DFT results

compound; symmetry; case; functional; remark; result; measured
GeS2; P42/nmc, #137; -4.5% biaxial strain in the (001) plane; LDA; -; average volume per atom 20 Å3/atom; unstrained GeS2 (I-42d): volume = 22.88 Å³/atom (diffraction)
VS2; -; freestanding sheet; PBEsol; without LO-TO splitting; highest-frequency Γ mode without LO–TO splitting 455 cm-1; -
hcp Ti; -; -; PBE; -; "stiffness matrix element C13 75.23 GPa; stiffness matrix element C33 189.5 GPa; stiffness matrix element C44 43.47 GPa; Poisson's ratio (Voigt–Reuss–Hill average) 0.320; aggregate compressional wave velocity V_P 6.129 km/s; polycrystalline transverse sound velocity 3.154 km/s"; C13 = 69 GPa (hcp alpha, single crystal, ultrasonic), C33 = 181 GPa (hcp), C44 = 46.7 GPa (single crystal, 300 K), Poisson's ratio = 0.32 (polycrystal, 295 K), longitudinal speed of sound = 6.1 km/s (isotropic), transverse speed of sound = 3092 m/s, or 3.092 km/s (hcp, polycrystal)
HfZrSe2Te2; Pm; -2% uniaxial strain along [010]; PBE+D3(BJ); -; "D(E) averaged from about 0.2 eV below to about 0.2 eV above E_F 0.231 states/eV per atom; strain-induced change in total energy 2.706 meV per atom; uniaxial stress (tension positive) -1.529 GPa"; -
InFe3O6; R3, #146; -; PBEsol; -; ΔE_f -1.3 eV/atom; -
SnPb4Ge5; I-4m2; -; PBEsol; -; average volume per atom 32 Å3/atom; -
Cd2SSe; R3m, #160; -; PBEsol; -; orientationally averaged effective hole mass (harmonic average) 0.189 mₑ; -
MoC; P63/mmc, #194; -; r²SCAN; -; "D(E) averaged from about 0.2 eV below to about 0.2 eV above E_F 0.368 states/eV per atom; ⟨v_F⟩ 3.775 10⁵ m/s"; -
GaS; -; freestanding sheet, on the lattice of GaSe; HSE06@PBE; -; computed lowest direct bandgap 2.196 eV; -
Pt2GeSi; Pmn21, #31; at 20 GPa; PBE; -; average volume per atom 15 Å3/atom; -
CrO; P42/mmc; -; PBEsol; -; electron effective mass m* 0.60 mₑ; -
W4Se7Te; P3m1; -1.5% biaxial strain in the (0001) plane; PBE+D3(BJ); -; electron effective mass m* 0.43 mₑ; -
GaAlN2; P3m1; -; PBEsol; -; "G_Hill 113.0 GPa; E_VRH 284.3 GPa; stiffness matrix element C11 363.2 GPa; stiffness matrix element C12 132.7 GPa; stiffness matrix element C13 97.60 GPa"; -
La2TaNbO8; P2, #3; -; MACE-MPA-0+D3(BJ) (machine-learned potential); without LO-TO splitting; highest-frequency Γ mode without LO–TO splitting 755 cm-1; -
Mn4V2O13; Fmmm, #69; -; r²SCAN; -; total magnetic moment per atom 0.6 μB per atom; -
MgLaLuO4; I4mm, #107; -; TPSS; -; electron effective mass m* 0.54 mₑ; -
GaBP2; P-4m2, #115; on the lattice of InBP2; PBEsol; doubtful: the gap is so narrow that the bands may be crossed or inverted; computed band gap E_g 0.1 eV; -
NaCl-type SnS; -; -; optB88-vdW; -; bulk modulus 57 GPa; SnS (Pnma): bulk modulus = 38.68 GPa (polycrystal, 97% dense, ultrasonic speeds)
InGa3N4; P-4m2, #115; +2.4% biaxial strain in the (001) plane; GFN1-xTB (tight binding); -; average volume per atom 14 Å3/atom; -
LiCdH2; P4/mmm; at 5 GPa; PBEsol; -; average volume per atom 11 Å3/atom; -
SrScSn2Si2; Amm2, #38; -1.5% biaxial strain in the (001) plane; PET-OMat-S (machine-learned potential); -; "strain-induced change in total energy 3.369 meV per atom; mean in-plane stress (negative in compression) -1.499 GPa"; -
WSSe; R3m, #160; -; LDA; -; average volume per atom 18 Å3/atom; -
IrMnSb; F-43m, #216; on the lattice of NiMnSb; CHGNet 0.3.0 (machine-learned potential); -; bulk modulus 180 GPa; -
Pt2Pd3RuSi3; Pm, #6; -1.5% uniaxial strain along [100]; revTPSS; -; computed band gap E_g 0.0 eV; -
NiCuAl2; P4mm, #99; -; PBEsol; -; ΔE_f -0.3 eV/atom; -
TiSi5N8; I-4, #82; -; GFN1-xTB (tight binding); -; electron effective mass m* 3.92 mₑ; -
ZnO; F-43m, #216; +2% biaxial strain in the (111) plane; PBE; -; minimum optical phonon frequency ω_min at the Γ point (imaginary modes negative) 340.6 cm-1; -
rock-salt PbSe; -; -; PBEsol; -; "Poisson's ratio (Voigt–Reuss–Hill average) 0.263; aggregate compressional wave velocity V_P 3.361 km/s; polycrystalline transverse sound velocity 1.907 km/s; Debye temperature Θ_D from the average sound velocity 206.8 K"; Poisson's ratio = 0.29 (300 K, ultrasonic pulse-echo), longitudinal speed of sound = 3200 m/s (300 K, ultrasonic pulse-echo), transverse speed of sound = 1760 m/s (NaCl type), Debye temperature = 138 K (cubic, single crystal)
cubic RbSnI3; -; -; PBEsol; -; ΔE_f -1.0 eV/atom; -
Na2MoO4; Fd-3m, #227; +1% uniaxial strain along [001]; LAK; -; average volume per atom 13 Å3/atom; unstrained Na2MoO4 (Fd-3m): volume = 13.50 Å³/atom (298 K, diffraction)
Sn5Ge7Si4; P3m1; -; PBEsol; -; ΔE_f 0.1 eV/atom; -
MnAs; F-43m; -; MS2; doubtful: it includes the strain energy of another functional's geometry; ΔE_f 0.1 eV/atom; MnAs (NiAs type, P63/mmc): formation enthalpy = -57.7 kJ/mol (298 K)